Simulation summary

We ran GFN1-xTB (tight binding) on trigonal Ti₃CN₂ (No. 164) (remark: without LO-TO splitting) and found that its top optical phonon is 497 cm-1.
We ran PBE on monoclinic SiGe (No. 8) (at p = 3 GPa) and found that its longest distance from Ge to its first shell of neighbours is 2.471 Å and its change in volume is -3.979 %.
We ran PBE+D3(BJ) on orthorhombic CdZn₅S₆ (No. 38) and found that its energy of formation is -0.52 eV/atom.
We ran WC on tetragonal KLaSn₂O₆ (No. 123) and found that its volume is 13.8 Å³/atom.
When orthorhombic CuScSiO₄ (No. 24) (at p = 3 GPa) is calculated with PBEsol, the hole mass (harmonic mean over directions) is 2.970 m_e.
We ran PBEsol on cubic AgCuCoSn (No. 216) (at p = 7.5 GPa) and found that its volume is 14.0 Å³/atom.
We ran PBE on hexagonal HfCo₆Ge₆ (No. 191) (-0.8% uniaxial deformation along [11̄00]) and found that its density of states within about 0.4 eV of the Fermi level is 0.735 states/eV per atom, its energy relative to the unstrained cell is 0.726 meV/atom and its uniaxial stress, positive in tension is -2.078 GPa.
We ran PBEsol on Mg5CdO6 (C2/m) (+1.5% biaxial strain in the (001) plane) and found that its volume is 10.2 Å³/atom.
We ran HSE06@PBE on orthorhombic TlInZr₂O₆ (No. 38) and found that its theoretical band gap is 3.94 eV.
We ran LDA on tetragonal SnGe₃ (No. 115) (under biaxial strain of +2% in the (100) plane, other dimensions fixed) and found that its theoretical band gap is 0.00 eV.
We ran PBEsol on monoclinic Na₂Be₂O₃ (No. 14) and found that its lattice constant a is 4.909 Å, its lattice constant b is 5.219 Å, its lattice constant c is 5.337 Å, its density is 2.962 g/cm³, its mean distance to the nearest neighbour is 1.800 Å and its β of the conventional cell is 113.3 °.
We ran HSE06@PBE on monoclinic Ga₂AlN₃ (No. 8) (under biaxial strain of -4.5% in the (100) plane, other dimensions fixed) and found that its theoretical band gap is 4.29 eV. As measured, Ga2AlN3 (alloy, P63mc) has a band gap of 4.09 eV (film, photoluminescence peak).